DFT results

Within DFT (r2SCAN), Hf3CoRhCuAl3 [P-6] is found to have a nearest neighbours (Cu–Al) of 2.47 Å, a nearest neighbours (Hf–Co) of 2.67 Å and a nearest neighbours (Rh–Al) of 2.67 Å.
chalcopyrite ZnGeAs2 [I-42d] was studied in r2SCAN shifted to the HSE06 gap, where its refractive index at long wavelengths equals 3.49, its electronic permittivity equals 12.2, its refractive index at 589 nm equals 4.43, its birefringence at long wavelengths equals 0.039, its birefringence at 589 nm equals 0.186 and its onset of direct absorption at 1 per μm equals 1.16 eV. Experimentally, it has a refractive index of 3.5 (experimental value quoted from a compilation).